Computed values

DFT (r2SCAN) gives a neutral native As interstitial in ordered GaAs0.5Sb0.5 (P3m1, no. 156) (supercell size: 36 atoms, reference: pure elements) an energy of formation of 2.44 eV. PET-MAD-S 1.6 (machine-learned potential) gives ZrBrCl (P4/nmm, no. 129) a volume of 22.9 Å^3/atom. PBE+D3(BJ) predicts that a two-dimensional structure of CdI2-type MgI2 (number of layers: 1) has an energy of cleavage of 0.22 J/m^2. vdW-DF-C09 gives a neutral missing N atom in InAlNSb (P3m1, no. 156) (supercell size: 36 atoms, reference: pure elements) (remark: doubtful: it includes the strain energy of another functional's geometry) an energy of formation of 0.68 eV. DFT-PBEsol predicts that zinc-blende CuCl (F-43m) has a calculated largest gap near EF of 0.525 eV and a calculated HOMO-LUMO energy gap ΔEHL of 0.525 eV. When it is measured, the band gap is 3.39 eV (2 K). TPSS gives Ag6AsPO8 (P23, no. 195) (remark: doubtful: it includes the strain energy of another functional's geometry) an E_f of -0.78 eV/atom. DFT-PBEsol gives a neutral native C interstitial in Ge7C (C2/m, no. 12) (32-atom simulation cell) a density of states within about 0.4 eV of the Fermi energy of 0.183 states/eV per atom. DFT-PBEsol gives the (11-20) facet of VWCN (R3m, no. 160) (thickness t = 7.5 Å) an E_surf of 2.53 J/m^2. DFT-PBE gives the (311) facet of fcc Ru (thickness t = 9.2 Å) an E_surf of 2.95 J/m^2. DFT (r2SCAN) predicts that the (0001) facet of lonsdaleite (C) (P63/mmc, no. 194) (H-passivated thin film, t = 8.3 Å) has a film thickness t between the outermost non-hydrogen atom centers of 6.733 Å and a shortest distance between non-H atoms of 1.527 Å. revTPSS predicts that a two-dimensional structure of SnCrTe3 (tin chromium telluride) (remark: doubtful: it includes the strain energy of another functional's geometry) has an E_f of -0.16 eV/atom. DFT-PBEsol gives the (10-10) surface of ScHf5 (P-62m) (4.8 Å film) an E_surf of 2.11 J/m^2. PET-OMAD-S+D3(BJ) (machine-learned potential) gives a two-dimensional structure of AlP (aluminum phosphide) an in-plane ⟨Y2D⟩ of 55.90 N/m. PBE+D3(BJ) gives a two-dimensional structure of CdI2-type HfSe2 (number of layers: 1) an energy of cleavage of 0.43 J/m^2. PET-OMat-S (machine-learned potential) gives the (010) surface of YSc2N3 (C2/m) (9.9 Å film) an E_surf of 2.04 J/m^2. PBE+rVV10L gives the (100) facet of Au-Cu-Sn compound AuCu2Sn (Ama2, no. 40) (thickness t = 8.7 Å) a density of states within about 0.2 eV of the Fermi energy of 0.259 states/eV per atom. PET-MAD-S 1.6 (machine-learned potential) gives In2B3AlAs6 (Cm) a volume of 19.4 Å^3/atom. DFT (r2SCAN) gives a neutral missing B atom in NaPt3B (sodium platinum boride) (P6/mmm, no. 191) (supercell size: 30 atoms, reference: pure elements) an energy of formation of 1.86 eV. DFT-PBEsol gives the (11-20) facet of SnCdSeTe (R3m, no. 160) (thickness t = 4.3 Å) an E_surf of 0.20 J/m^2. DFT-PBEsol gives the (010) facet of Hf2V2CN3 (C2/m, no. 12) (thickness t = 6.1 Å) a mean nearest-neighbour (NN) spacing of 2.021 Å, a separation of the film's two opposite outermost atomic planes of 4.746 Å and a closest atom–atom distance of 1.921 Å. HSE06@PBE gives the (001) facet of ordered Ge0.5Sn0.5O2 (P21/c, no. 14) (thickness t = 7.7 Å) a calculated lowest direct bandgap of 2.798 eV. DFT-PBEsol predicts that the neutral F interstitial in S (P3121, no. 152) (24-atom simulation cell) has a calculated largest gap near EF of 1.626 eV and a calculated HOMO-LUMO energy gap ΔEHL of 0.000 eV. In experiments on undoped S (Fddd), the band gap is 2.6 eV (300 K). DFT-PBE gives the neutral H interstitial in MgO (magnesium oxide) (32-atom simulation cell) a maximum displacement of a host atom from its unrelaxed position of 0.113 Å. hybrid DFT (HSE06) gives the (11-20) facet of ordered LiCl0.5I0.5 (R-3m, no. 166) (thickness t = 6.0 Å) an EA of 2.01 eV.